Simulation summary

YbAs2O6 (space group P-31m)
functional: DFT-r2SCAN
Yb 5d partial density of states at the Fermi level per eV per Yb atom: 0.007
Yb 4f partial density of states at the Fermi level per eV per Yb atom: 2.70
As 4s partial density of states at the Fermi level per eV per As atom: 0.035
As 4p partial density of states at the Fermi level per eV per As atom: 0.001
O 2p partial density of states at the Fermi level per eV per O atom: 0.015

ZnMnSnF₆ (space group P-31c)
functional: r2SCAN+U
electron density-of-states effective mass: 0.38 m0
effective DOS N_c (T = 300 K): 5.8e+18 cm⁻³
CB1–CB2 separation within the CBM spin channel: 1.28 eV
energy separation to the opposite-spin conduction band minimum: 0.21 eV
effective mass (holes): 1.7 m0
m*_DOS,h: 1.7 m0

Y3Rh2PdIn3 (space group P-62m)
functional: DFT-r2SCAN
remark: metallic, and in good metals electrons carry most of the heat
bulk modulus divided by modulus of rigidity: 3.20
P-wave velocity V_P: 4.27 km/s
v_t: 2.00 km/s
average speed of sound: 2.25 km/s
T_D: 242 K
κ_ph,min: 0.60 W/mK

Ta₃Mn₄Al (space group P4/mmm)
functional: DFT-r2SCAN
lightness in the CIE L*a*b* color space: 79
redness (a*): 1
color parameter b*: 2
CIELAB chroma: 2

SrMo3(BO3)4 (space group P1)
functional: DFT-HSE06
size of the largest magnetic moment inside any molybdenum atomic sphere: 1.70 Bohr magnetons

Sc₅TaIr₆ (space group Immm)
functional: DFT-r2SCAN
⟨q_Bader⟩(Sc): 1.63 e
⟨q_Bader⟩(Ta): 1.61 e
⟨q_Bader⟩(Ir): -1.63 e

Cs₂TlMoF₆ (space group Fm-3m)
functional: r2SCAN+U
bulk modulus divided by modulus of rigidity: 2.90
P-wave velocity V_P: 3.23 km/s
v_t: 1.57 km/s
average speed of sound: 1.77 km/s
T_D: 191 K
κ_ph,min: 0.47 W/mK

Ba2MgAl2As4 (space group C2/m)
functional: r2SCAN+rVV10
hydrostatic pressure coefficient of the energy gap: -32.7 meV/GPa
computed volume deformation potential of the band gap a_V: 1.62 eV
computed direct band gap deformation potential ∂E_g,dir/∂ln V: 1.57 eV
bulk modulus of elasticity: 49.5 GPa

Zr₈C₃ON₃ (space group R-3m)
functional: DFT-r2SCAN
intraband plasma frequency: 4.17 eV
Fermi velocity v_F (rms): 4.14 ×10⁵ m/s
resistivity–mean free path product (ρλ): 13.0 ×10⁻¹⁶ Ω m²
lowest plasma frequency ω_p: 3.66 eV
maximum plasma frequency: 4.41 eV
ρ × λ (best axis): 11.7 ×10⁻¹⁶ Ω m²

K3Ce3PaSe8 (space group R-3m)
functional: DFT-HSE06
computed electronic band gap: 1.97 eV

Ta₄Nb₃ (space group R-3m)
functional: DFT-r2SCAN
first-neighbor distance r(Ta–Ta): 2.84 angstrom
closest Ta–Nb contact distance: 2.85 angstrom
first-neighbor distance r(Nb–Nb): 2.86 angstrom

Rh₂NiSb (space group I4/mmm)
functional: DFT-r2SCAN
Rh 4d partial density of states at the Fermi level per eV per Rh atom: 0.57
Ni 3d partial density of states at the Fermi level per eV per Ni atom: 1.34
Sb 5s partial density of states at the Fermi level per eV per Sb atom: 0.018
Sb 5p partial density of states at the Fermi level per eV per Sb atom: 0.14

LiZnN (space group F-43m)
functional: GW (G₀W₀@r2SCAN)
computed direct gap E_g^dir: 2.00 eV
quasiparticle residue at the top of the valence band: 0.75
quasi-particle pole strength at the conduction band bottom: 0.79
computed SOC-corrected band gap: 1.99 eV
computed smallest direct gap including spin–orbit coupling (SOC): 1.99 eV
experiment: band gap = 1.98 eV (photoacoustic spectroscopy)

Mn₅Ru₃ (space group Pmmm)
functional: DFT-r2SCAN
unscreened Drude ħω_p: 3.75 eV
minimum principal-axis bare plasma energy ħω_p,min: 3.29 eV
percentage of solar radiation absorbed by an opaque slab: 40 %
luminous transmittance of a 10 nm thick film: 21 %
spectral width of the hyperbolic regime: 0.00 eV
mean ε2 over 800–2500 nm (interband only, no Drude term): 47

RbKV2Cl8 (space group R-3)
functional: r2SCAN+U+rVV10
effective valence band density of states (300 K): 8.6e+20 cm⁻³
energy separation to the next valence band of the same spin: 0.00 eV
splitting between the highest spin-up and highest spin-down valence states: 1.70 eV

AgBO2 (space group C2/c)
functional: DFT-HSE06
computed electronic band gap: 3.19 eV